Within GLLB-SC, trirutile MgTa2O6 (+0.8% uniaxial strain along [110]) is found to have a calculated smallest direct gap of 5.319 eV. As measured, MgTa2O6 (P42/mnm) has an optical gap of 4.28 eV (at an unstated temperature, from the absorption edge in transmission, on a single crystal).
YLu2F3Br6 (C2/m) (+0.5% uniaxial strain along [001]) was studied in CAM-B3LYP+SOC, where its calculated smallest direct gap equals 8.075 eV.
Within TASK, BaGa2SiN4 (I-42m) is found to have a calculated smallest direct gap of 1.242 eV.
RbTlBa2Br6 (R3) was studied in r²SCAN-L, where its calculated smallest direct gap equals 4.508 eV.
RbSnGaF6 (P1) was studied in RS-DDH, where its calculated smallest direct gap equals 7.855 eV.
ordered Mg0.75Zn0.25O (Pmmm) (at 8 GPa) was studied in DD-r²SCANH, where its calculated smallest direct gap equals 7.395 eV.
B20 FeSi (+3% biaxial strain in the (001) plane, other dimensions held) was studied in PBEsol (remark: doubtful: the gap is so narrow that the bands may be crossed or inverted), where its calculated smallest direct gap equals 0.133 eV. Experimentally, unstrained FeSi (cubic FeSi (B20), P213) has a smallest direct gap of 0.07 eV (single crystal, 7 K, spectroscopic ellipsometry).
Within optB86b-vdW, ordered CsCuTe0.75Se0.25 (Cm) is found to have a calculated smallest direct gap of 1.620 eV.
Within optB88-vdW, PdP2O6 (Pmna) (-1.5% uniaxial strain along [100]) is found to have a calculated smallest direct gap of 1.931 eV.
SrCaAg4S4 (C2/m) (on the lattice of BaCaAg4S4) was studied in HSE06, where its calculated smallest direct gap equals 1.730 eV.
Within HSE06, B2PSb (I-42d) is found to have a calculated smallest direct gap of 1.604 eV.
Within evGW0@r²SCAN, Cs4RbCuO2Te (P4/mmm) is found to have a calculated smallest direct gap of 1.972 eV.
LiZrNO (Pmmn) was studied in TPSSh, where its calculated smallest direct gap equals 2.580 eV.
ordered Sc0.25In0.25Al0.5N (P2/m) was studied in M06, where its calculated smallest direct gap equals 3.923 eV.
Cu2ZnSiS2Se2 (Fmm2) was studied in LDA (VWN), where its calculated smallest direct gap equals 0.644 eV.
Within DD-RSH-CAM, ordered Hg0.25Cd0.75Te (Amm2) is found to have a calculated smallest direct gap of 1.138 eV. In the lab, Hg0.25Cd0.75Te (alloy, F-43m) shows an optical gap of 1.15 eV (film, electrodeposited as x = 0.72, annealed at 300 C with Hg loss, optical absorption).
Within HISS, ordered Sn0.125Ge0.625Si0.25 (Pmm2) is found to have a calculated smallest direct gap of 1.167 eV.
Within HSE06, GaO (Imm2) is found to have a calculated smallest direct gap of 2.831 eV.
Within WC, CaO2 (C2/c) (+2% uniaxial strain along [010]) is found to have a calculated smallest direct gap of 3.120 eV.
Within PBEsol+D3, Li2MgSnSe2Te2 (C2) is found to have a calculated smallest direct gap of 1.203 eV.
MgCd5S6 (Cm) (-3.6% biaxial strain in the (010) plane) was studied in r²SCAN+rVV10, where its calculated smallest direct gap equals 1.772 eV.
CdBi2HfO6 (R3) was studied in TPSSh, where its calculated smallest direct gap equals 3.978 eV.
NaSr2AgCl6 (R3) was studied in r2SCAN, where its calculated smallest direct gap equals 4.103 eV.
Ag2HgGeTe4 (I-4) (-1.5% biaxial strain in the (001) plane) was studied in B1WC, where its calculated smallest direct gap equals 0.468 eV.